DFT results

Calculations on a neutral F interstitial in Pb2SeTe (Pmmn) (32-atom cell, from the pure elements) with HSE06 (remark: doubtful: it includes the strain energy of another functional's geometry) yield a formation energy of -1.88 eV.
Calculations on a L12 Al$_{3}$Yb(311) slab (7.6 Å thick film) with r2SCAN+D3(BJ)+SOC yield a density of states N(E) averaged over approximately E$_{F}$ ± 0.2 eV of 2.157 states/eV per atom.
With r2SCAN-L, we obtain for a neutral C vacancy (next to 6 Ti) in Ti7MoC4 (R3m) (24-atom cell, from the pure elements) (remark: doubtful: it includes the strain energy of another functional's geometry) a formation energy of 2.88 eV.
With PBEsol, we obtain for a Co$_{2}$Cu$_{2}$Ni(110) slab (I4mm, No. 107) (6.9 Å thick film) a density of states N(E) averaged over approximately E$_{F}$ ± 0.2 eV of 1.100 states/eV per atom, an electron spin polarization in an energy window around E$_{F}$ of -69.32 % and a largest atomic spin magnetic moment of 1.860 Bohr magnetons.
Calculations on a neutral native P interstitial (P$_{i}$) in AlGa$_{3}$P$_{4}$ (P-1, No. 2) (32-atom host supercell) with r2SCAN+D4 (remark: doubtful: the moment doesn't fit the electron count, so bands are partly filled on this k-mesh) yield a calculated occupied-unoccupied gap of 0.000 eV.
With HSE06, we obtain for a KO$_{3}$Ru(010) slab (P2$_{1}$/c, No. 14) (8.2 Å thick film) an average nearest-neighbor distance of 1.940 angstrom, a separation of the film's two opposite outermost atomic planes of 8.113 angstrom and a minimum interatomic distance of 1.706 angstrom.
Calculations on Ge substituting for Al in B2 CoAl (Pm-3m) (1 in 16) with BEEF-vdW yield a density of states N(E) averaged over approximately E$_{F}$ ± 0.4 eV of 0.594 states/eV per atom.
With PBEsol, we obtain for a FeO$_{3}$Y orthoferrite(100) slab (11.1 Å thick film) a magnetization M of 0.66 μB/atom.
Calculations on PdSe$_{2}$ (Pbca, No. 61) with PBEsol yield a unit-cell parameter a of 6.139 angstrom, a b-axis lattice constant of 6.140 angstrom and a unit-cell edge length c of 6.140 angstrom. In experiments on it, a = 5.741, b = 5.866, c = 7.691 Å (powder, on the paper's own axes).
With HISS+SOC, we obtain for an In$_{2}$PSb(010) slab (Ima2, No. 46) (11.0 Å thick film) a calculated smallest direct gap of 1.191 eV.
Calculations on a Br$_{6}$CsMnY(11-20) slab (P312, No. 149) (3.5 Å thick film) with LDA+U+SOC yield a conduction band minimum below the vacuum level of 3.19 eV.
With MS0, we obtain for an AuHfNb(100) slab (P4/nmm, No. 129) (6.8 Å thick film) a density of states N(E) averaged over approximately E$_{F}$ ± 0.2 eV of 0.974 states/eV per atom.